[DFT-PBEsol] fluorite-type PbO2, at 4.5 gigapascals: calculated band gap = 0.00 eV; vs experiment: PbO2 (β, P42/mnm) at ambient pressure: optical gap = 1.7 eV
[MACE-MPA-0 (machine-learned potential)] TaNO [C2/m, no. 12], biaxially strained by +0.8% in the (100) plane: strain energy Es = 1.726 meV per atom, average in-plane stress (tensile positive) = 2.495 GPa
[v2-sregTM] Ca2MgNi4Al3 [P-4m2]: calculated band gap = 0.00 eV
[DFT-PBEsol] rock-salt YSe [Fm-3m, no. 225], under uniaxial strain of +0.8% in the [001] direction: density of electronic states g(E) within roughly 0.2 eV on either side of the Fermi level = 0.492 states/eV per atom, mean magnitude of the group velocity on the Fermi surface = 8.444 10⁵ m/s, strain energy Es = 0.796 meV per atom, axial stress under uniaxial loading (tensile positive) = 1.600 GPa
[r2SCAN+D3(BJ)] TiNbSe2Te2 [C2/m]: density of electronic states g(E) within roughly 0.4 eV on either side of the Fermi level = 0.634 states/eV per atom
[DFT-PBEsol] C4H14Br2CoN2O6 [P2_1/c, no. 14] (remark: doubtful): directional harmonic mean hole mass ⟨1/mh*⟩⁻¹ = 5.474 mₑ
[DFT-r2SCAN] gamma-ZrH [P42/mmc], +1.6% biaxial strain in the (001) plane: unit cell dimension a = 3.305 Å, unit-cell parameter c = 4.888 Å, theoretical density = 5.738 g/cm^3, average nearest-neighbor distance = 2.055 Å, shortest Zr nearest-neighbour distance = 2.055 Å, maximum first-shell Zr–neighbour separation r_max = 2.055 Å; vs experiment: unstrained ZrH (P42/mmc): a = 3.243, c = 4.948 Å (diffraction)
[GW (G0W0@PBE)] InGaAlP3 [P3m1]: calculated lowest direct bandgap = 1.830 eV
[rev-vdW-DF2] F [Fmmm, no. 69], at 4 gigapascals: calculated lowest direct bandgap = 1.522 eV
[WC] NiSb4Te7 [P-3m1, no. 164], at 6 gigapascals (remark: doubtful: the average over energy may be far from the value at the Fermi level itself, and can even change the other way): density of electronic states g(E) within roughly 0.4 eV on either side of the Fermi level = 0.452 states/eV per atom
[DFT-PBEsol] ZrTa5B6 [C2/m], -2% biaxial strain in the (001) plane: density of electronic states g(E) within roughly 0.4 eV on either side of the Fermi level = 0.205 states/eV per atom, strain energy Es = 15.53 meV per atom, average in-plane stress (tensile positive) = -10.49 GPa
[r2SCAN+D4] BiInS3 [R3m, no. 160], keeping the BiInSe3 lattice: effective mass of electrons = 0.29 mₑ
[r2SCAN+D3(BJ)] C3H5NTe2 [P-1, no. 2]: wavenumber of the lowest-lying optical phonon at the Brillouin zone centre (negative if imaginary) = 28.57 cm^-1
[DFT-PBEsol] LaPb2 [Cmmm, no. 65]: density of electronic states g(E) within roughly 0.2 eV on either side of the Fermi level = 0.545 states/eV per atom
[SevenNet-0 (machine-learned potential)] CaFeF5 [Immm]: modulus of rigidity (Hill average) = 30.45 GPa, Young's modulus (Voigt–Reuss–Hill average) = 79.49 GPa, highest Γ-point phonon frequency of the simulation cell = 586.3 cm^-1, ν_VRH = 0.305, longitudinal sound velocity vl (polycrystalline) = 6.074 km s⁻¹, transverse acoustic velocity vT in polycrystalline form = 3.217 km s⁻¹
[r2SCAN+D3(BJ)] Hf2Sn3S10 [C2/m, no. 12]: effective mass of electrons = 0.57 mₑ